Calculated properties

| crystal | symmetry | system | functional | remark | ω<sub>max</sub>(Γ) [1/cm] | observed |
|---|---|---|---|---|---|---|
| NaZnAsO4 | I-4 | - | GGA-PBEsol | without LO-TO splitting | 806 | - |
| orthorhombic NiSi | #59 | - | HSE | without LO-TO splitting | 420 | NiSi (Pnma): highest zone-centre phonon 398 cm⁻¹ (film, Raman scattering at room temperature) |
| rhombohedral SrIrZn<sub>2</sub> | #160 | -4.5% biaxial strain in the (0001) plane | SevenNet-l3i5 (machine-learned potential) | without LO-TO splitting | 236 | - |
| orthorhombic VRuPtAu | #47 | +1.5% biaxial strain in the (100) plane | r²SCAN | doubtful; without LO-TO splitting | 203 | - |
| rhombohedral MgI<sub>2</sub> | #166 | - | DFT-LDA | without LO-TO splitting | 276 | - |
| tetragonal BaRuNiGe<sub>2</sub> | #119 | - | SevenNet-0 (machine-learned potential) | doubtful: it relaxed to a cell whose proportions differ from the given one's by over 8%; without LO-TO splitting | 244 | - |
| VPt3 | Pm-3m | +3% uniaxial strain along [001] | GGA-PBEsol | without LO-TO splitting | 185 | - |
| orthorhombic CClF<sub>3</sub> | #36 | at 6 GPa | BLYP+D3(BJ) | without LO-TO splitting | 1086 | - |